Relaxed structures from a DFT study of Sc on Ti's site in BaTiO3 (P4mm)

They can include metastable forms and reference structures, such as a clean host or a free molecule. Learned potentials proposed many of the starting structures, and made any amorphous part.

A periodic cell (Ba12O36ScTi11, charge -1), relaxed in DD-RSH-CAM with forces of up to 0.22 eV/Å left:
60
Lattice="-3.972 -7.944 -4.1134 3.972 -7.944 4.1134 -7.944 3.972 4.1134" pbc="T T T"
Ti -5.957 -5.963 -2.181
O -1.983 -11.938 -1.989
O -3.972 -9.955 -2.001
O -1.982 -8.055 -1.998
O -5.971 -7.952 -1.995
O -7.957 -5.952 -1.996
O -4.08 -5.955 -2.002
Ba -7.959 -3.972 -0.06
Ba -4.007 -7.975 -0.03
Ba -3.987 -3.954 -0.037
O -2.009 -13.9 0.137
O -1.975 -9.94 0.148
O -9.933 -5.984 0.137
O -1.988 -5.957 0.142
O -5.967 -5.948 0.148
O -5.931 -1.985 0.131
O -5.95 -9.928 0.17
O -1.983 -1.976 0.165
Ti -2 -9.938 1.937
Ti -9.951 -5.954 1.935
Ti -5.977 -5.957 1.937
Ti -2.001 -5.962 1.942
Ti -5.976 -1.987 1.933
Ti -5.978 -9.936 2.036
Sc -9.939 -1.99 2.002
Ti -2.01 -1.986 1.96
O -5.948 -11.931 2.1
O -1.997 -11.898 2.115
O 1.993 -11.806 2.114
O -7.949 -9.928 2.1
O -3.937 -9.92 2.098
O 0.009 -9.906 2.101
O -5.944 -7.92 2.102
O -1.985 -7.933 2.108
O 1.993 -7.92 2.124
O -7.922 -5.976 2.11
O -3.954 -5.963 2.104
O -0.003 -5.96 2.099
O -5.933 -3.976 2.104
O -1.987 -3.982 2.113
O -7.835 -1.989 2.106
O -3.944 -1.996 2.119
O -5.936 0.006 2.103
O -5.955 -9.929 4.072
Ba -7.948 -7.951 4.054
Ba -3.979 -7.944 4.056
Ba 0 -7.941 4.067
Ba -7.934 -3.985 4.077
Ba -3.96 -3.958 4.078
Ba -0.022 -3.965 4.074
Ba -7.936 0.017 4.078
Ba -3.967 -0.016 4.074
O -1.982 -5.966 4.247
O -5.952 -5.932 4.245
O -5.954 -1.984 4.26
Ti -5.968 -5.966 6.043
Ti -1.986 -5.965 6.047
Ti -5.974 -1.987 6.053
O -3.948 -5.939 6.221
Ba -3.978 -3.971 8.172

A periodic cell (Ba12O36ScTi11, net moment 1 μB), relaxed in DD-RSH-CAM with forces of up to 0.20 eV/Å left:
60
Lattice="-3.972 -7.944 -4.1134 3.972 -7.944 4.1134 -7.944 3.972 4.1134" pbc="T T T"
Ti -5.992 -5.809 -2.201
O -1.985 -11.927 -1.997
O -3.993 -9.92 -1.998
O -1.972 -8.059 -1.999
O -5.967 -7.928 -1.989
O -7.904 -5.987 -1.992
O -4.124 -6.045 -2.003
Ba -4.013 -7.975 0.011
Ba -7.978 -3.967 -0.045
Ba -3.997 -3.97 -0.04
O -2.011 -13.858 0.119
O -9.934 -5.98 0.142
O -1.992 -5.968 0.143
O -5.915 -1.981 0.133
O -5.937 -9.939 0.157
O -1.976 -9.928 0.153
O -5.965 -5.928 0.16
O -1.969 -2.011 0.158
Ti -2.02 -9.899 1.938
Ti -5.988 -5.957 1.94
Ti -2.021 -6.009 1.941
Ti -9.962 -5.944 1.936
Ti -5.982 -1.983 1.933
Ti -6.013 -9.945 2.025
Ti -1.995 -2.139 1.953
Sc -9.959 -2.005 1.991
O -5.931 -11.938 2.097
O -1.979 -11.892 2.108
O 1.976 -11.816 2.103
O -7.924 -9.926 2.092
O -3.898 -9.917 2.103
O 0.025 -9.899 2.103
O -5.936 -7.914 2.098
O -1.972 -7.932 2.105
O 2.001 -7.911 2.131
O -7.913 -5.965 2.111
O -3.929 -5.966 2.109
O 0.002 -5.958 2.095
O -5.899 -3.951 2.11
O -1.981 -3.988 2.106
O -7.829 -1.989 2.09
O -3.874 -1.932 2.124
O -5.928 0.005 2.111
Ba -7.938 -7.933 4.036
O -5.96 -9.936 4.05
Ba -4.003 -7.947 4.072
Ba 0.004 -7.945 4.062
Ba -7.925 -3.981 4.064
Ba -3.985 -3.964 4.1
Ba -0.035 -3.953 4.076
Ba -7.928 -0.003 4.051
Ba -3.989 -0.011 4.127
O -1.969 -5.972 4.242
O -5.953 -5.929 4.251
O -5.95 -1.98 4.265
Ti -2.014 -5.981 6.04
Ti -6.005 -5.97 6.051
Ti -6.012 -1.984 6.062
O -3.919 -5.95 6.21
Ba -3.979 -3.975 8.148
